Calculated properties

Q: What does BLYP give for Li2Cu2TiS4 (I-42m)?
A: The ΔHf is -1.13 eV per atom.

Task: estimate the BLYP result for Rh2In2Sn (P-3m1).
Answer: compression modulus 83 GPa

Q: What does r2SCAN+D3(BJ) give for AuCd-type NbPt (uniaxial [001] strain of -0.8%)?
A: The atomic volume is 15.9 Å^3/atom.

Q: What does HISS give for PdSe2F (C2221)?
A: The atomic volume is 18.9 Å^3/atom.

Task: estimate the DFT (PBEsol) result for NaAuF4 (I4/mcm).
Answer: low-frequency dielectric constant 5.4

Q: What does r2SCAN meta-GGA give for InGa2Al3Sb6 (P3m1)?
A: The mh* (harmonic average over directions) is 0.136 m₀.

Task: estimate the B1WC result for LiSr2PO (P4/mmm) (on the lattice of LiSr2AsO).
Answer: calculated lowest direct band-gap energy E_dir 0.903 eV

Task: estimate the HSE06 hybrid DFT result for Mg5Si (P-62m).
Answer: calculated energy band gap 0.00 eV

Task: estimate the MACE-MPA-0+D3(BJ) (machine-learned potential) result for La2Zr2O5Te2 (I4/mmm) (remark: doubtful: it relaxed to a cell whose proportions differ from the given one's by over 8%).
Answer: G_Hill 39.61 GPa, Hill-averaged Young's modulus 105.0 GPa, C11 176.3 GPa, C12 73.68 GPa, C13 65.51 GPa and C33 145.3 GPa

Task: estimate the r2SCAN meta-GGA result for Bi2LuO4F (C2/m).
Answer: low-frequency dielectric constant 49.7

Experimentally, AgAlSe2 (I-42d) has a volume of 23.83 Å³/atom (diffraction).
Q: What does PET-OMAD-S (machine-learned potential) give for chalcopyrite AgAlSe2 (I-42d)?
A: The atomic volume is 24.1 Å^3/atom.

Task: estimate the r2SCAN meta-GGA result for CaMgTl2BrCl5 (P1) (remark: doubtful).
Answer: atomic volume 27.5 Å^3/atom